{"formula": "CdHgSTe", "sg": "#25", "case": "-0.8% biaxial strain in the (001) plane", "xc": "GAM", "remark": "without LO-TO splitting", "highest Γ-point phonon frequency [1/cm]": 230}
{"formula": "kesterite Cu2ZnGeS4", "case": "+2% biaxial strain in the (100) plane", "xc": "HSE06", "remark": "without LO-TO splitting", "highest Γ-point phonon frequency [1/cm]": 375}
{"formula": "GaNbO4", "sg": "#82", "case": "+2% uniaxial strain along [110]", "xc": "evGW0@PBEsol", "calculated Eg^dir [eV]": 7.322}
{"formula": "Cu2SnCl6", "sg": "R3", "case": "+1.5% biaxial strain in the (0001) plane", "xc": "r²SCAN+D3(BJ)", "a-axis lattice constant [Å]": 6.450, "c [Å]": 17.53, "mass per unit volume [g/cm3]": 3.616, "mean NN distance [Å]": 2.260, "shortest Cl–neighbor distance in the first coordination shell [Å]": 2.227, "longest Cl bond length in the first coordination shell [Å]": 2.236}
{"formula": "SiC", "sg": "Imm2", "case": "+1.5% biaxial strain in the (001) plane", "expt.": "unstrained SiC (cubic, F-43m): smallest direct gap = 6.0 eV (300 K)", "xc": "HSE06", "calculated Eg^dir [eV]": 2.479}
{"formula": "PbTiSe3", "sg": "#2", "xc": "HSE06", "ΔEf [eV atom⁻¹]": -0.90}
{"formula": "rhombohedral Bi2Te3", "sg": "#166", "case": "+1.5% uniaxial strain along [11-20]", "expt.": "unstrained Bi2Te3 (tetradymite, R-3m): highest zone-centre phonon = 134 cm⁻¹ (Raman spectroscopy)", "xc": "GFN1-xTB (tight binding)", "remark": "without LO-TO splitting", "highest Γ-point phonon frequency [1/cm]": 174}
{"formula": "GaAl3AsSb3", "sg": "#160", "case": "-3% uniaxial strain along [1-100]", "xc": "PBEsol", "remark": "without LO-TO splitting", "highest Γ-point phonon frequency [1/cm]": 353}
{"formula": "PtS", "sg": "#84", "case": "-0.75% biaxial strain in the (001) plane", "xc": "SevenNet-l3i5 (machine-learned potential)", "min. optical phonon freq. at Γ (imag. as negative) [1/cm]": 67.76}
{"formula": "La6IrO12", "sg": "#148", "case": "+2.4% uniaxial strain along [0001]", "xc": "HSE06", "calculated Eg [eV]": 2.28}
{"formula": "CuPt-ordered InAlP2", "sg": "R3m", "xc": "PBEsol+D3(BJ)", "cell volume per atom [Å³/atom]": 22.6}
{"formula": "ordered Ge0.75Si0.25O2", "sg": "#47", "xc": "WC", "calculated Eg [eV]": 1.62}
{"formula": "Y3PdIn2Al3", "sg": "#189", "xc": "SevenNet-l3i5 (machine-learned potential)", "min. optical phonon freq. at Γ (imag. as negative) [1/cm]": 73.51}
{"formula": "Hf3MoC4", "sg": "Pm-3m", "xc": "LDA", "DOS near EF (about ±0.2 eV) [states/eV per atom]": 0.339}
{"formula": "HfZr2MoN4", "sg": "#139", "xc": "PET-OMat-S (machine-learned potential)", "cell volume per atom [Å³/atom]": 11.5}
{"formula": "L12 AuCu3", "sg": "Pm-3m", "expt.": "formation enthalpy = -26.8 kJ/mol (L12)", "xc": "PBEsol", "ΔEf [eV atom⁻¹]": -0.05}